Q: What does r2SCAN+D3(BJ) give for BaPdCl6 (barium palladium chloride) (space group R-3m) (remark: doubtful)?
A: The lattice parameter along the a axis is 9.335 Å.

Task: estimate the PBEsol result for Cu4Co8Sn3Si (copper cobalt tin silicide) (space group R-3m) (under 4 GPa pressure).
Answer: lattice parameter along the a axis 4.050 Å, unit-cell parameter c 39.84 Å, ρ 9.771 g/cm3, avg. NN distance rNN 2.409 Å, minimum first-shell distance around Sn 2.491 Å and maximum first-shell bond length around tin 2.878 Å

Q: What does PBEsol give for the Pu-Al compound Pu3Al (space group P4mm)?
A: The lattice parameter along the a axis is 4.561 Å, the unit-cell parameter c is 3.757 Å, the ρ is 16.13 g/cm3, the avg. NN distance rNN is 2.626 Å, the minimum first-shell distance around Al is 2.915 Å and the maximum first-shell bond length around aluminum is 3.305 Å.
In the lab, Pu3Al (SrPb3 type, P4/mmm) shows a density of 13.45 g/cm³ (X-ray diffraction).

Task: estimate the r2SCAN result for the Rh-Ni-Ga compound Rh3NiGa2 (space group P-3m1) (-1% uniaxial deformation along [1-100]).
Answer: lattice parameter along the a axis 4.181 Å, unit-cell parameter c 5.167 Å, ρ 10.68 g/cm3, avg. NN distance rNN 2.545 Å, minimum first-shell distance around Rh 2.530 Å and maximum first-shell bond length around rhodium 3.006 Å

Q: What does PBEsol give for W2FeB2 (tungsten iron boride) (space group P4/mbm) (+1% uniaxial deformation along [001])?
A: The lattice parameter along the a axis is 5.690 Å, the unit-cell parameter c is 3.189 Å, the ρ is 14.32 g/cm3, the avg. NN distance rNN is 2.118 Å, the minimum first-shell distance around W is 2.306 Å and the maximum first-shell bond length around tungsten is 2.335 Å.
Experiment gives unstrained W2FeB2 (P4/mbm) a = 5.69, c = 3.162 Å.

Task: estimate the r2SCAN result for Zr3Ti3CoSeS (space group P-6).
Answer: lattice parameter along the a axis 7.070 Å, unit-cell parameter c 3.478 Å, ρ 6.476 g/cm3 and avg. NN distance rNN 2.588 Å

Task: estimate the HSE06 result for Hf2FePtSb2 (space group I-42d) (-1.2% biaxial strain in the (001) plane).
Answer: lattice parameter along the a axis 6.127 Å, unit-cell parameter c 12.38 Å, ρ 12.17 g/cm3, avg. NN distance rNN 2.627 Å, minimum first-shell distance around Hf 2.618 Å and maximum first-shell bond length around hafnium 3.242 Å

Q: What does r2SCAN give for Hf3B4 (space group Immm) (at 15 GPa)?
A: The lattice parameter along the a axis is 3.121 Å, the b is 3.422 Å, the unit-cell parameter c is 14.31 Å, the ρ is 12.58 g/cm3, the avg. NN distance rNN is 2.086 Å and the minimum first-shell distance around Hf is 2.434 Å.

Q: What does HSE06 give for wurtzite-derived Zn2PN3?
A: The lattice parameter along the a axis is 9.361 Å, the b is 5.464 Å, the unit-cell parameter c is 4.921 Å, the ρ is 5.377 g/cm3, the avg. NN distance rNN is 1.755 Å and the minimum first-shell distance around P is 1.607 Å.
As measured, it has a = 9.418, b = 5.44, c = 4.948 Å (powder X-ray diffraction, on the paper's own axes).

Task: estimate the r2SCAN result for MgHg2Be2Te5 (space group R3m).
Answer: lattice parameter along the a axis 4.369 Å, unit-cell parameter c 108.5 Å, ρ 6.010 g/cm3, avg. NN distance rNN 2.607 Å, minimum first-shell distance around Mg 2.735 Å and maximum first-shell bond length around magnesium 2.794 Å

Q: What does r2SCAN give for the Ti-Mo-Co compound TiMoCo6 (space group P-6m2) (under 16 GPa pressure)?
A: The lattice parameter along the a axis is 4.947 Å, the unit-cell parameter c is 3.987 Å, the ρ is 9.777 g/cm3, the avg. NN distance rNN is 2.402 Å, the minimum first-shell distance around Ti is 2.474 Å and the maximum first-shell bond length around titanium is 2.488 Å.

Task: estimate the PBEsol result for NbCo4B2 (niobium cobalt boride) (space group Cmmm) (magnetic ordering: ferromagnetic).
Answer: lattice parameter along the a axis 3.347 Å, b 11.99 Å, unit-cell parameter c 3.348 Å, ρ 8.655 g/cm3 and avg. NN distance rNN 2.058 Å

Q: What does PBEsol give for Ga2SeS (space group P2/m)?
A: The lattice parameter along the a axis is 4.530 Å, the b is 3.758 Å, the unit-cell parameter c is 9.911 Å, the ρ is 4.932 g/cm3, the avg. NN distance rNN is 2.394 Å and the cell angle beta (conventional cell) is 91.42 deg.

Q: What does r2SCAN+D3(BJ) give for C16H6N4O4 (space group P21) (under 3 GPa pressure)?
A: The lattice parameter along the a axis is 3.471 Å, the b is 8.302 Å, the unit-cell parameter c is 19.39 Å, the ρ is 1.898 g/cm3, the avg. NN distance rNN is 1.202 Å and the minimum first-shell distance around O is 1.220 Å.

Q: What does r2SCAN+D3(BJ) give for ZrSn3S5Te3 (space group P3m1)?
A: The lattice parameter along the a axis is 3.802 Å, the unit-cell parameter c is 25.19 Å, the ρ is 5.216 g/cm3 and the avg. NN distance rNN is 2.675 Å.

Q: What does PBEsol give for Cr2Ir (space group C2/m) (remark: doubtful)?
A: The lattice parameter along the a axis is 9.047 Å and the unit-cell parameter c is 6.171 Å.